PBEsol gives the (221) face of cubic Sc-Ta-Ru compound ScTaRu₂ in Fm3̄m a surface energy σ of 2.80 J/m². linear response in r2SCAN gives monoclinic scandium ruthenium silicide (Sc₂RuSi₂) in C2/m an electron-phonon coupling constant λ of 0.42. Meep, on r2SCAN+U with the gap of HSE06 predicts that orthorhombic manganese tin oxide (MnSn₂O₆) in Pbcn (gap: HSE06, wavelength: 193, period: 100, width: 30, height: 150) has a WGP extinction ratio at 193 nm of 28.6 dB and a wire-grid polarizer transmittance at 193 nm of 29 %. Eliashberg theory (on r2SCAN's linear response, with PBEsol's spin-orbit correction) predicts that Hf3Si in Cmcm (spin-orbit: if heavy) has an isotropic Eliashberg T_c (r2SCAN, SOC-corrected where applicable) of 1.0 K, a r2SCAN superconducting critical temperature from the anisotropic Eliashberg equations with any spin–orbit coupling (SOC) correction applied of 1.1 K, an EPC constant λ (r2SCAN, SOC-corrected where applicable) of 0.52, an Allen-Dynes logarithmic average frequency ω_ln (r2SCAN, any SOC correction included) of 11.0 meV, a Sommerfeld constant from r2SCAN with any spin-orbit coupling correction included of 10.30 mJ/(mol K²) and a clean-limit λ_L (r2SCAN, SOC-corrected where applicable) of 73 nm. r2SCAN predicts that La6Ir2Pt in P-31m has a volume per atom of 33.9 Å3/atom. r2SCAN gives Na2La2TiW2O12 in R-3 (no spin) an E_form of -2.94 eV atom⁻¹. HSE06 predicts that monoclinic silver magnesium gallium telluride (AgMgGaTe₃) in Cm has a theoretical E_g (direct) of 1.05 eV. r2SCAN gives cubic barium rhodium phosphide (BaRhP) in P2₁3 an rms electron velocity at the Fermi level of 4.16 10⁵ m/s, an a-axis plasma frequency of 2.29 eV, a b-axis plasma frequency of 2.29 eV and a c-axis plasma frequency of 2.29 eV. Boltzmann equation in the hybrid HSE06 gives CuPt-ordered AlAs₂Ga in R3m a wave-like tunneling fraction of κ_L at 300 K from the Boltzmann transport equation with HSE06 of 0.18 %, a ratio of κ_L along the most conductive direction to that along the least conductive at 300 K (Boltzmann transport, HSE06) of 1.17, a LTC in the most thermally resistive direction at 300 K from the phonon Boltzmann equation at the HSE06 level of 39.23 W/m-K, an average phonon linewidth as a percentage of frequency at 300 K from a BTE calculation at the HSE06 level of 0.32 %, a mean phonon thermal conductivity at 300 K from Boltzmann transport with the HSE06 hybrid functional of 43.80 W/m-K and an average lattice thermal conductivity at 300 K for a grain size of 20 nm (HSE06) of 6.67 W/m-K. In experiments on Al0.5Ga0.5As (alloy, F-43m), the thermal conductivity is 11 W/(m K) (alloy). Boltzmann equation in r2SCAN gives monoclinic CaO₅Te₂ in P2₁/c an off-diagonal fraction κ_OD/κ_L at 300 K (BTE, r2SCAN) of 29.68 %, a max/min LTC anisotropy at 300 K (DFT-r2SCAN + BTE) of 1.74, a lowest principal lattice thermal conductivity at 300 K from the phonon Boltzmann equation with r2SCAN force constants of 1.06 W/m-K, an average phonon linewidth-to-frequency ratio at 300 K from the Boltzmann transport equation with r2SCAN of 4.42 % and an avg. lattice thermal conductivity (LTC) at 300 K with the r2SCAN meta-GGA of 1.35 W/m-K. r2SCAN gives tetragonal holmium manganese germanide (HoMn₂Ge₂) in I4/mmm a volume per atom of 17.9 Å3/atom. PBEsol gives V3Zn in Pm-3n a bulk modulus K of 182 GPa. r2SCAN gives LaGe in Cmcm a theoretical E_g of 0.00 eV. When LaGe (Pnma) is measured, the band gap is 0 eV (a metal, no gap). Boltzmann equation in r2SCAN+rVV10 gives Ag2HgSnTe4 in I-4 (temperature: 300) (remark: without scattering by electrons) a mean phonon thermal conductivity κ_ph at 300 K calculated using r2SCAN with van der Waals corrections of 0.573 W/m-K, a lowest principal lattice thermal conductivity at 300 K from the phonon Boltzmann equation with r2SCAN force constants of 0.54 W/m-K and a max/min LTC anisotropy at 300 K (DFT-r2SCAN + BTE) of 1.08. the Boltzmann equation for a metal (on r2SCAN's electron-phonon coupling, with PBEsol's spin-orbit correction) gives TaVW in Imma an electron λ_mfp (300 K, r2SCAN, any SOC correction applied) of 12.0 nm, a ρ_ph(300 K) from r2SCAN with any SOC correction of 15.03 μΩ·cm, a r2SCAN square-wire resistivity ρ (w = 8 nm, T = 300 K, any SOC correction included) of 30.3 μΩ·cm, a Drude relaxation time at 300 K (r2SCAN, with any spin-orbit correction) of 18.4 fs, a maximum-to-minimum directional resistivity ratio from r2SCAN with any spin-orbit coupling correction of 1.22 and a r2SCAN electron-phonon resistivity at 300 K in the lowest-resistivity direction, including any SOC correction of 13.49 μΩ·cm. r2SCAN+U, with HSE06's ε∞ predicts that monoclinic Co₃Ge₆Li₃O₁₆ in P2₁ has a wavenumber of the highest vibrational mode at the Brillouin zone center with TO–LO splitting of 763 cm⁻¹. r2SCAN predicts that orthorhombic hafnium gallium nitride (Hf₄GaN₂) in Cmcm has a ħω_p (r²SCAN) of 3.48 eV, a r2SCAN square-wire resistivity ρ (w = 8 nm, T = 300 K) of 27.2 μΩ·cm, a Ziman resistivity ρ_e-ph at T = 77 K (r²SCAN) of 5.47 μΩ·cm, a Drude mean free time of electrons at 300 K from the r2SCAN functional of 10.7 fs, a temperature coefficient of resistivity (TCR) due to electron-phonon scattering at 300 K of 0.393 % per K and a resistivity anisotropy ρ_max/ρ_min (r2SCAN) of 3.55. r2SCAN+rVV10 predicts that monoclinic CdS₄Sb₂ in C2/m has a thermal-conductivity-weighted median phonon mean free path at 300 K from r2SCAN BTE calculations of 21.0 nm and a four-phonon (4ph) share of scattering among the phonons responsible for heat transport at 300 K from the Peierls–Boltzmann equation in r2SCAN of 6.7 %. r2SCAN+rVV10 predicts that tetragonal Nd(HCO₂)(SO₄)·H₂O in P4₁ has a maximum M_2 (longitudinal acoustic mode) of 7.18 10⁻¹⁵ s³/kg, a maximum n⁷p²/(ρv) for Brillouin scattering of 202.4 10⁻⁹ m² s/kg, a pressure derivative of the average refractive index (dn/dP) of 10.28 10⁻³ per GPa and a stress-optical constant C_max of 10.5 per TPa. r2SCAN predicts that the (105) face of tetragonal zirconium nickel silicide (ZrNi₂Si₂) in I4/mmm (no spin) has a work function φ of 4.10 eV. r2SCAN+rVV10 predicts that trigonal yttrium indium selenide (Y₂In₂Se₅) in P3m1 has a theoretical E_g of 0.48 eV. r2SCAN gives the (112̄0) face of trigonal Co-Cu-Al compound CoCu₃Al₆ in P3m1 (no spin) a surface energy σ of 1.46 J/m². r2SCAN+U predicts that monoclinic BaCo₂O₇Si₂ in C2/c has a volume per atom of 13.3 Å3/atom. When it is measured, the volume is 13.22 Å³/atom (diffraction). r2SCAN gives orthorhombic zirconium sulfide (Zr₃S₄) in Cmmm an E_form of -1.81 eV atom⁻¹.